Simulation summary

monoclinic Ga₂O₃
functional: RPBE
calculated smallest direct gap: 2.220 eV
experiment: smallest direct gap = 4.9 eV (β, ARPES)

Mo₃Se₂S₄ (#1)
functional: GFN1-xTB (tight binding)
remark: doubtful: it relaxed to a cell whose proportions differ from the given one's by over 8%
hole mass (harmonic mean over directions): 1.170 m_e
shear modulus (Hill average): 25.55 GPa
Young's modulus (Hill average): 65.62 GPa
highest zone-centre vibration of the computed cell: 379.0 cm⁻¹
energy of mixing from MoSe2 and MoS2 in the R3m structure: -22.65 meV/atom

Y₃BiO₄S₂ (#38)
functional: HSEsol
calculated band gap: 3.23 eV

Mo₂Se₃Te (#31), point defect Sb_Mo (next to 3 Se and 3 Te), 1-in-8 replacement
functional: PBE+D3(BJ)
lattice constant a: 3.341 Å
lattice constant b: 13.22 Å
lattice constant c: 5.853 Å
mean distance from the doped site to its 6 nearest neighbours: 2.831 Å
change in volume per atom: 3.403 %

PdPtSiGe (#26)
functional: LDA
volume: 15.2 Å³ per atom

alpha-SnO (#129), nanosheet, layer count 5
functional: rev-vdW-DF2
ionization potential: 4.41 eV
experiment: SnO (P4/nmm): ionisation energy = 4.65 eV (film, p-type, measured in air, photoelectron spectroscopy in air)

CaMnFeP2 (I-4m2), (100) surface, 3.8 Å film
functional: PBEsol
remark: doubtful
mean distance to the nearest neighbour: 2.322 Å
distance between the film's outermost nuclei: 2.359 Å
shortest distance between two atoms: 2.198 Å

HfSnO₄ (100) (#65), film thickness 13.4 Å
functional: LDA
mean distance to the nearest neighbour: 2.009 Å
distance between the film's outermost nuclei: 12.84 Å
shortest distance between two atoms: 1.943 Å

SnCu, thin film exposing the (101̄0) face, thickness of about 11 Å, with substitution of the outermost Sn by Bi
functional: RPBE
remark: doubtful
density of states within about 0.2 eV of the Fermi level: 0.396 states/eV per atom

AgInSSe (#160)
functional: PBEsol
density of states within about 0.2 eV of the Fermi level: 0.261 states/eV per atom
mean Fermi velocity: 4.031 10⁵ m/s

VAlSb (#151)
functional: LDA
net magnetic moment: 0.10 μB per atom

wurtzite ZnTe (101̄0), film thickness 7.5 Å
functional: WC
calculated smallest direct gap: 1.755 eV
experiment: ZnTe (P63mc): band gap = 2.3 eV (nanostructure, micro-photoluminescence of single nanowires at room temperature)

SiGe₇ (#215)
functional: PBEsol
remark: doubtful: the result may have an error that comes from the set-up or the analysis
mean distance to the nearest neighbour: 2.426 Å

rhombohedral LaAlO₃ (112̄0) (#167), film thickness 5.4 Å
functional: r²SCAN+D4
surface energy: 1.54 J/m²

half-Heusler GdPtBi
functional: SevenNet-0+D3(BJ) (machine-learned potential)
volume: 25.0 Å³ per atom

InGa₆YN₈ (#111), point defect Zn_Ga (site 1 of 3), 1-in-12 replacement
functional: PBEsol
remark: doubtful
net spin moment of the cell: 0.333 μB
largest spin moment on one atom: 0.028 μB

BiSbSTe2 (C2/m), sheet, 1 layer
functional: PBE+D3(BJ)
cleavage energy: 0.43 J/m²

Si₄GeC₃ (#1)
functional: PBEsol
mean distance from C to its 4 nearest neighbours: 1.895 Å

Ta₂Co (#140)
functional: PET-OMat-S (machine-learned potential)
formation energy: -0.24 eV per atom

fergusonite YNbO4 (C2/c), neutral Y vacancy, 24-atom cell
functional: r²SCAN+rVV10
calculated widest gap near the Fermi level: 2.567 eV
calculated gap between filled and empty levels: 0.474 eV
experiment: undoped YNbO4 (C2/c): band gap = 4.4 eV (transmittance)

Hg2SiO4 (Fddd), Sb substituting for Si, 1 in 4
functional: PBE+D3(BJ)
lattice constant a: 6.575 Å
lattice constant b: 10.77 Å
lattice constant c: 11.72 Å
mean distance from the doped site to its 4 nearest neighbours: 1.932 Å
change in volume per atom: 2.864 %

Al3PAs2 (Imm2), Te substituting for P, 1 in 5
functional: RPBE+D3
remark: doubtful: it includes the strain energy of another functional's geometry
substitution energy: 1.44 eV

Mg₄ZnO₅ (#12), point defect Ag_Mg (site 1 of 2), 1-in-12 replacement
functional: PBEsol
net spin moment of the cell: 0.999 μB
largest spin moment on one atom: 0.386 μB

TaTi₃Si₄ (#47), point defect W_Ta, 1-in-4 replacement
functional: PBEsol
substitution energy: 0.65 eV

ZnGeCl₆ (#5)
functional: rev-vdW-DF2
calculated smallest direct gap: 2.223 eV

Sc₂CO (#166)
functional: r2SCAN
density of states within about 0.2 eV of the Fermi level: 0.032 states/eV per atom

MnAuIn₄ (#97)
functional: PBE
calculated band gap: 0.00 eV

B6N3AsP2 (P31m)
functional: rev-vdW-DF2
hole mass (harmonic mean over directions): 0.375 m_e

PtTe (R-3m)
functional: PBE+D3(BJ)
density of states within about 0.4 eV of the Fermi level: 0.464 states/eV per atom

Na2CoFeF6 (C2/m), (110) surface, 8.9 Å film
functional: PBE
net magnetic moment: 0.70 μB per atom

TaSnSe₄ (#164), neutral point defect Cuᵢ, 24 atoms per supercell, pure elements as reference
functional: SevenNet-l3i5 (machine-learned potential)
remark: doubtful: it includes the strain energy of another functional's geometry
formation energy: 0.42 eV

hcp Gd (0001), film thickness 5.8 Å
functional: revPBE
work function: 3.15 eV
experiment: work function = 3.3 eV ((0001) face)